Cd₄Mg₂SSe₄Te (space group #12) / PET-MAD-S 1.6 (machine-learned potential) / volume: 22.6 Å^3/atom
CdAg intermetallic (space group #166) / PBEsol / volume: 18.2 Å^3/atom; vs experiment: CdAg (Pm-3m): volume 18.46 Å³/atom (diffraction)